Computed values

* CdCO3 [P-62c]: DFT (r2SCAN) mean atomic volume 12 Å³ per atom; vs experiment: CdCO3 (R-3c): volume = 11.39 Å³/atom (diffraction)
* manganese iron vanadium oxide (MnFe2V3O12) [Cc]: r2SCAN+U magnetic moment 0.2 μ_B/atom
* FeSc2O5H [P-3m1]: r2SCAN+rVV10 heat of formation -2.8 eV per atom
* Zn3Te2I2 [Fmm2]: r2SCAN+rVV10 mean atomic volume 31 Å³ per atom
* radium strontium chloride (RaSr2Cl6) [Immm]: DD-r2SCANH with spin-orbit coupling difference between the lowest direct and fundamental band gaps (E_dir − Eg) in DD-r2SCANH 0.14 eV
* LiNi4O4F [I4/mmm]: r2SCAN+U mean atomic volume 9 Å³ per atom
* Ba-Ni-In compound Ba13Ni2In4 [Immm]: DFT (r2SCAN) mean atomic volume 51 Å³ per atom
* Hf-Os compound HfOs [Pm-3m], spin-unpolarized: DFT-PBE mean atomic volume 17 Å³ per atom; vs experiment: HfOs (Pm-3m): volume = 16.99 Å³/atom (diffraction)
* Pb2Zn(BO3)2 [C2], spin-unpolarized: r2SCAN+rVV10 mean atomic volume 12 Å³ per atom
* zinc blende ZnSe: the RPA on the volume (on PBEsol's orbitals) volume in the random-phase approximation 22.78 Å³ per atom; vs experiment: volume = 22.55 Å³/atom (diffraction)
* calcium lutetium sulfide (Ca2Lu2S5) [Cm]: r2SCAN+rVV10 mean atomic volume 23 Å³ per atom
* CeFe3Al2 [Cmmm]: DFT (r2SCAN) magnetic moment 1.1 μ_B/atom
* KBBr4 [Cmcm]: DFT-PBE volumetric mass density 2.78 g/cm³, E_coh 3.05 eV per atom
* KHf3Te6 [R-3], no spin: r2SCAN+rVV10 compression modulus 21 GPa
* chalcopyrite ZnSiAs2: hybrid DFT (HSE06) calculated smallest valence-to-conduction band separation at the same k-point 1.75 eV; vs experiment: smallest direct gap = 2.12 eV (300 K, reflectance spectra)
* lutetium yttrium phosphide (Lu2Y3P4) [C2/m]: DFT (r2SCAN) heat of formation -1.6 eV per atom
* manganese molybdenum oxide (MnMo2O4) [R-3m]: a test of r2SCAN+U's magnetic order (no splitting calculated) HSE06 mean altermagnetic band splitting 0.000 eV
* thallium silver sulfide (TlAgS) [Cmme]: optB86b-vdW magnetic moment 0.0 μ_B/atom
* Mn2OF2 [Cc]: r2SCAN+U mean atomic volume 13 Å³ per atom
* copper nickel oxide (CuNi2O4) [P2/m]: DFT (r2SCAN) heat of formation -1.0 eV per atom
* Rb2LiVBr6 [C2/m]: r2SCAN+rVV10 (remark: the magnetic order is undecided) magnetic moment 0.0 μ_B/atom
* KSbS2 [R-3m]: hybrid DFT (HSE06) calculated smallest valence-to-conduction band separation at the same k-point 1.97 eV; vs experiment: KSbS2 (C2/c): band gap = 1.67 eV (polycrystal, 300 K, database entry flagged as not calculated)
* scandium oxide (Sc2O3) [C2/c], spin-unpolarized: DFT-PBE mean atomic volume 13 Å³ per atom; vs experiment: Sc2O3 (Ia-3): volume = 11.96 Å³/atom (diffraction)
* boron carbide (B13C2): DFT-PBE volumetric mass density 2.44 g/cm³, ΔE vs. competing phases -4 meV per atom, E_coh 6.54 eV per atom, DOS at the Fermi level 0.24 per eV per atom; vs experiment: B6.5C (alloy, R-3m): density = 2.44 g/cm³ (X-ray)
* Ba-Ir-Zn compound BaIr2Zn3 [P6/mmm]: DFT (r2SCAN) magnetic moment 0.0 μ_B/atom
* BeSiP2 [Pna2_1]: hybrid DFT (HSE06) calculated smallest valence-to-conduction band separation at the same k-point 2.08 eV
* MnV3O6 [P1]: r2SCAN+U mean atomic volume 10 Å³ per atom
* scandium platinum silicide (Sc4PtSi4) [C2/m]: DFT (r2SCAN) heat of formation -1.0 eV per atom
* Pb2YF7 [I4]: r2SCANh heat of formation -3.4 eV per atom
* RbLuMg3Se5 [R3m]: GW (G₀W₀@r2SCAN) calculated energy gap 3.8 eV
* magnesium nickel germanide (MgNiGe) [Pnma]: DFT (r2SCAN) volumetric mass density 5.76 g/cm³, ΔE vs. competing phases -9 meV per atom, E_coh 3.78 eV per atom, DOS at the Fermi level 0.39 per eV per atom
* rhenium manganese boride (Re2MnB3) [Cmcm], spin-unpolarized: DFT-PBE heat of formation -0.2 eV per atom